DFT results

- tetragonal Ba2CaRuSe6 (I4/m), +2.4% biaxial strain in the (001) plane: GGA-PBEsol magnetization M 0.11 μ_B/atom
- rhombohedral FePd5 (R32): LAK magnetization M 0.82 μ_B/atom
- CoNiIr (P3m1): r2SCAN-L magnetization M 0.96 μ_B/atom
- orthorhombic Co2Ge3Nb3W (Amm2): HSE magnetization M 0.23 μ_B/atom
- AlB2-type chromium diboride, +1.5% biaxial strain in the (0001) plane: PBEsol+SOC magnetization M 0.12 μ_B/atom
- tetragonal Hf4Mn5Y (P4/mmm): MVS magnetization M 1.27 μ_B/atom
- orthorhombic Co3GeSi (Cmcm): GGA-PBEsol magnetization M 0.25 μ_B/atom
- hexagonal Co5Ir4Ni (P-6m2): LDA (VWN) magnetization M 0.88 μ_B/atom
- tetragonal Ga3Np (P4/mmm), +2.25% uniaxial strain along [110], other dimensions held: HSEsol (remark: not the ground state) magnetization M 0.00 μ_B/atom
- orthorhombic FeS3U (Cmcm): r²SCAN magnetization M 0.79 μ_B/atom
- triclinic Ag6Au2Mn (P-1), +2% uniaxial strain along [100], other dimensions held: WC magnetization M 0.47 μ_B/atom
- orthorhombic CrCu2Se4Si (Pmn21), +1.2% biaxial strain in the (100) plane: HSE magnetization M 0.50 μ_B/atom
- NpO5S, two-dimensional crystal, +2.4% biaxial strain in its plane: r²SCAN magnetization M 0.14 μ_B/atom
- rhombohedral C6H18Cr2N12 (R-3), +1.6% uniaxial strain along [1-100], other dimensions held: r2SCAN+rVV10 magnetization M 0.16 μ_B/atom
- tetragonal NiPt6Ru (P4/mmm): HISS magnetization M 0.83 μ_B/atom
- SmNiRuGe2 (I-4m2), at 4.5 GPa: r²SCAN (remark: doubtful: the cells may be in different spin or electronic states, so their differences needn't come from the stated change) magnetization M 1.15 μ_B/atom
- orthorhombic BiGa2MnO8 (Cmmm): LDA magnetization M 0.15 μ_B/atom
- PuPb (Cmmm): GGA-PBEsol magnetization M 2.94 μ_B/atom
- tetragonal Ge2Mn2U (I4/mmm), +3.6% biaxial strain in the (001) plane: PBEsol+SOC (remark: doubtful: the run may have ended in a false, metastable or unconverged electronic or spin state) magnetization M 0.83 μ_B/atom; vs experiment: unstrained Ge2Mn2U (I4/mmm): saturation moment per atom = 1.23 μB (single crystal, pulsed-field magnetisation along the easy c axis)
- FePd (Pm-3m): WC (remark: not the ground state) magnetization M 1.69 μ_B/atom; vs experiment: Fe0.5Pd0.5 (alloy, Fm-3m): saturation moment per atom = 1.604 μB
- trigonal F6FePt (P-31c), spins ferromagnetic: r²SCAN magnetization M 0.50 μ_B/atom
- Fe3Co (P2/m): GGA-PBEsol magnetization M 2.29 μ_B/atom; vs experiment: Fe0.75Co0.25 (alloy, Im-3m): saturation moment per atom = 2.45 μB (magnetization)
- triclinic C20H16Br4FeS8Se8 (P-1): HSE06+D3(BJ) magnetization M 0.09 μ_B/atom
- monoclinic gadolinium dicarbide (C2/c): HSE12s magnetization M 2.36 μ_B/atom